Simulation summary

With scalar-relativistic r2SCAN, we obtain for the Sc + Au system (two neutral atoms in free space) (unrestricted formalism, lowest electronic state obtained) a ⟨S^2⟩ at 0.7 Å separation of 2.02, a ⟨S^2⟩ at 0.8 Å separation of 2.02, a ⟨S^2⟩ at 0.9 Å separation of 2.02, a ⟨S^2⟩ at 1 Å separation of 2.02, a ⟨S^2⟩ at 1.1 Å separation of 2.02 and a ⟨S^2⟩ at 1.2 Å separation of 2.02.
Calculations on the band of the O-H stretch of hydrogen-bonded OH bonded to two Zr (3 modes per cell) on hydroxylated monoclinic ZrO2(-111) with terminal OH, bridging OH and H2O densities of 2.3, 2.3 and 2.3 nm⁻² respectively (1.3 nm² surface cell) with r2SCAN+rVV10 yield a mean internuclear distance r of the bonds taking part in the stretch of 0.976 Å, a bond-projected interatomic force constant in Cartesian coordinates of 43.3 eV/Å² and a hydrogen-bonded H···O separation of 2.13 Å.
Calculations on the gas-phase dissociative ionization e⁻ + ZrOCl2 → ZrCl2⁺ + O + 2 e⁻ with PBE0-D3(BJ)//ωB97X-D3(BJ) (remark: not checked against measurements) yield a reaction threshold energy from thermochemistry at 0 K of 14.60 eV.
With scalar-relativistic LDA, we obtain for the Ar + Ba system (two neutral atoms in free space) (lowest state found, referenced to the free atoms) (remark: not checked against measurements) an interatomic potential energy U(r) at r = 1.2 Å of 89.08 eV, an interatomic potential energy U(r) at r = 1.3 Å of 62.79 eV, an interatomic potential energy U(r) at r = 1.4 Å of 44.98 eV, an interatomic potential energy U(r) at r = 1.5 Å of 31.96 eV, an interatomic potential energy U(r) at r = 1.6 Å of 22.72 eV and an interatomic potential energy U(r) at r = 1.8 Å of 11.51 eV.
Calculations on the gas-phase reaction InH3 + H2O → InH2(OH) + H2 with transition-state theory on PBE0-D3(BJ) (remark: not checked against measurements; the barrier from the reactants' complex may be much higher) yield a log10 of the rate per molecule in s⁻¹ at a co-reactant partial pressure of 100 Pa and 200 °C of -1.3, a log10 of the rate per molecule in s⁻¹ at a co-reactant partial pressure of 100 Pa and 300 °C of -0.4 and a log10 of the rate per molecule in s⁻¹ at a co-reactant partial pressure of 100 Pa and 400 °C of 0.3.
Calculations on the F-43m InAs host with carbon incorporated at 3.7% of the arsenic lattice positions (6.6×10²⁰ cm⁻³) (non-SOC calculation, ordered array of charge-neutral dopants, undoped r2SCAN+rVV10 cell parameters) with TASK on r2SCAN geometries (remark: not checked against measurements) yield a Fermi-surface band velocity as a fraction of the undoped band's, corrected for folding by the dopant superlattice of 0.97, a spectral weight of the unfolded band at the Fermi surface of 98 %, a fraction of the band's weight on carbon at the Fermi surface of 2.2 % and a host band weight on the substitution site before doping (at the Fermi surface) of 2.8 %.
Calculations on the gas-phase dissociative electron attachment e⁻ + ZrMe4 → ZrMe3 + CH3⁻ with CCSD(T)//ωB97X-D3(BJ) (remark: not checked against measurements) yield a reaction threshold energy from thermochemistry at 0 K of 3.16 eV.
With r²SCAN, we obtain for a Zn atom (bonded to 4 O at 1.92 to 2.15 Å) in low-density non-crystalline InGaZnO4 (mass density 4.75 g/cm³) (quenched structure 6, no defects) (remark: such values missed their lab check; a learned potential made the glass) a C_Q (e²qQ/h) of ⁶⁷Zn of 26.7 MHz and an electric field gradient asymmetry parameter of 0.75.
Calculations on Sr4Ti3O10 (Cmce) with DD-PBE0 on r2SCAN+rVV10 geometries (remark: its symmetry isn't settled) yield a calculated Eg of 3.45 eV. As measured, Sr4Ti3O10 (I4/mmm) has a band gap of 3.39 eV (film, 49.3 nm, in the basal plane, ellipsometry and reflectivity).
With r²SCAN, we obtain for a Cu atom occupying a Hf lattice site (CuHf) in baddeleyite-type hafnium(IV) oxide (net spin moment: 2 μB for charge -1, 1 μB for charge -2, metastable defect configuration for charge -2) (remark: the spin is unsure; from an extrapolated curve; such barriers missed their lab check, and real ones can be far lower) an Eb,n (classical, CC diagram, q = -1 before capture) of 1.44 eV.
Calculations on a Cl atom (in a molecule with no bond to the surface; bonded to Si; accepting an H bond from O) of intact adsorbed SiMe3Cl on Al2O3 (amorphous, 7.2 surface OH per nm²) (adsorbed at a surface density of 0.90 × 10¹⁴ per cm²) with PBEsol ΔSCF on r2SCAN+rVV10 geometries (remark: its lab check passed, but had no case like this; one small patch, and a learned potential made the glass; the surface is metastable, as it has a lower form; at best metastable, as a reacted form is lower) yield a BE(Cl 2p3/2) relative to E_vac of the surface prior to adsorption (single-line experimental calibration) of 204.68 eV.
Calculations on an isolated 0.93 nm thick (111) slab of nickel disilicide (Fm-3m) (9 atomic layers, Si termination top and bottom, bulk-truncated d12(Si–Ni) = 0.78 Å) with r²SCAN (remark: not checked against measurements) yield an E − E_bulk per atom at 0 K of 0.196 eV/atom and an excess energy per unit nominal surface area at 0 K of 1.12 J m-2.
Calculations on the abstraction reaction CoCl2 + CH3 → CoCl + CH3Cl in the gas phase with transition-state theory with Eckart tunneling on PW6B95-D3(BJ)//ωB97X-D3(BJ) (remark: not checked against measurements; part of the path wasn't followed, so the barrier may be higher) yield a log10 rate constant (cm3 molecule-1 s-1, 100 °C, high-P limit) of -15.1, a log10 rate constant (cm3 molecule-1 s-1, 200 °C, high-P limit) of -14.0, a log10 rate constant (cm3 molecule-1 s-1, 300 °C, high-P limit) of -13.6 and a log10 rate constant (cm3 molecule-1 s-1, 400 °C, high-P limit) of -13.3.
Calculations on a Ge atom occupying a Sb lattice site (GeSb) in zinc-blende gallium(III) antimonide with r2SCAN+rVV10 with HSE06 band edges (remark: this method missed its lab check) yield an upper limit of the stable charge-state range of 0.00 e and a lowest stable charge state of -1 e.
Calculations on Si in place of one Pd atom 4.5 Å below the Pd(111) surface with RPBE on rescaled rev-vdW-DF2 geometries (remark: the same calculation in rev-vdW-DF2 missed its lab check on pure metals) yield a formation energy of substitutional Si on the Pd site (referenced to the elemental solids) of -1.83 eV.
With rev-vdW-DF2, we obtain for CH2CNHC adsorbed on the Ni(111) surface a net Bader charge of the adsorbate of -0.65 e, a work function shift on adsorption at 1 adsorbate per 0.85 nm² of -0.82 eV and a highest unscaled harmonic adsorbate frequency ω_max of 3313 cm⁻¹.